Computed values

According to HSE06 defect energies with mass action, 500 °C-annealed WS2 with a MoS2 content of 10% and niobium doping of 10^20.55 cm⁻³ (growth conditions: 800 °C, anion share 0.85, 10^−2 bar hydrogen) (remark: hydrogen from H2 or its compound with the anion, whichever gives it the lower chemical potential; an upper limit) has a common logarithm of the compensating charge per cubic centimetre of 12.

According to r2SCAN, CuZr2Ge4 in No. 63 has a ρ of 7.39 g/cm^3, a formation energy with respect to competing phases of -5 meV atom⁻¹, an E_coh per atom of 4.96 eV per atom and a D(EF) of 0.27 per eV per atom.

At the PBE level, the (0001) surface of LiYGa4 in P-6m2 shows a surface energy of 0.75 J m⁻².

At the r2SCAN level, the (100) surface of AgTe in No. 225 shows a work function φ of 5.01 eV.

According to PBE, GaIr2B2 in No. 139 has a ρ of 13.56 g/cm^3, a formation energy with respect to competing phases of -7 meV atom⁻¹, an E_coh per atom of 6.23 eV per atom and a D(EF) of 0.36 per eV per atom.

According to r2SCAN+rVV10, CuYS2 in No. 62 has an enthalpy of formation of -1.61 eV per atom.

According to r2SCAN, CsSbF6 in No. 148 has a calculated band gap of 6.39 eV.

At the r2SCAN level, CuScGe in No. 189 shows an atomic volume of 16.1 Å3/atom.

According to r2SCAN+rVV10, Ga4CoTh in No. 63 has an atomic volume of 17.4 Å3/atom.

According to r2SCAN, Ba2BH4P in No. 186 has a total magnetic moment per atom of 0.00 μB per atom.

According to r2SCAN, RhVAs in No. 189 has an enthalpy of formation of -0.59 eV per atom.

According to r2SCAN+U, pyrochlore Mn2Tl2O7 has an atomic volume of 11.1 Å3/atom.

According to r2SCAN+rVV10, the (331) surface of TcReZr2 in No. 225 has a work function φ of 4.11 eV.

At the r2SCAN level, ThYN2 in No. 166 shows a ρ of 9.03 g/cm^3, an E_coh per atom of 6.73 eV per atom and a D(EF) of 0.27 per eV per atom.

According to r2SCAN+rVV10, the (111) surface of PdLiTe in No. 216 has a surface energy of 0.76 J m⁻².

According to VASP (PBE, initial state), the H–Si–Si–NH2 surface dimer under +0.5% strain has a Si 2p chemical shift for the left atom of -0.01 eV and a ΔBE(Si 2p, right atom) of 0.32 eV.

At the DFT code (r2SCAN) level, beryllium-doped BP with a dopant concentration of 10^18 cm⁻³, annealed at 700 °C after growth at 900 °C, an anion share of 0.5 and a hydrogen partial pressure of 10^−1 bar shows a log₁₀(p/cm⁻³) of 17.82, an acceptor level above the valence band maximum of 0.0727 eV, a log10 dopant solubility [cm^-3] of 18.62 and a supersaturation of the dopant of -0.224 eV.

According to PBE, the TiRe (B2) structure at a richness in rhenium of 0.1 has an average surface stress of 0.0313 N/m.

According to PBE, the (001) surface of TiN2 in I4/mcm has a surface energy of 1.85 J m⁻².

At the r2SCAN+rVV10 level, LuRbSe2 in No. 186 shows a total magnetic moment per atom of 0.00 μB per atom.

According to VASP (PBEsol with hybrid band edges), GaSb grown at 550 °C with anion share 0.42, incorporating 20% GaAs and 10^15.3 beryllium atoms per cm³ has a log₁₀(p/cm⁻³) of 17.20, an acceptor level above the valence band maximum of 0.0121 eV and a supersaturation of the dopant of -1.04 eV.

According to VASP (PBEsol with hybrid band edges), SiC (polytype 4H, dopant Ga, dopant concentration 10^19/cm³, growth temp. 1525 °C, anion share 0.8) has a log₁₀(p/cm⁻³) of 15.19, an acceptor level above the valence band maximum of 0.454 eV, a common logarithm of the compensating charge per cubic centimetre of 16.41 and a supersaturation of the dopant of 0.644 eV.

At the HSE06 level, TlHF2 in No. 140 shows a calculated band gap of 4.46 eV.

According to r2SCAN, Pd2Hf2Na in No. 139 (no spin) has an atomic volume of 20.0 Å3/atom.

At the r2SCAN+rVV10 level, the (010) surface of GeIrS in No. 29 shows a surface energy of 1.08 J m⁻².

According to vdW-DF3-opt2, RbAs4O6Br in No. 191 has a calculated band gap of 2.93 eV.

At the r2SCAN level, MgCu in Pm-3m shows an enthalpy of formation of -0.06 eV per atom.

According to r2SCAN, PtSmGe in No. 62 (remark: 4f moments left out) has a total magnetic moment per atom of 0.00 μB per atom.

At the HSE06 level, anti-PbCl2-type Cs2S shows a calculated band gap of 3.26 eV.

According to r2SCAN, PbPt in No. 191 has an atomic volume of 23.6 Å3/atom. When PbPt (P63/mmc) is measured, the volume is 21.49 Å³/atom (diffraction).

At the r2SCAN level, a H interstitial defect in Cu4LaSr2 in No. 166 shows a binding energy of an extra hydrogen atom to the host lattice of 0.56 eV, a ΔV_rel(H_i) of -5.5 Å^3 and a ΔM_tot of the cell on adding one H atom of 0.00 μ_B.

At the r2SCAN with spin-orbit coupling level, Al2CuAgTe4 in No. 115 shows a r2SCAN overall share of conduction-band-edge spins along a single axis of 50 % and a r2SCAN VBM valley splitting of 0.000 meV.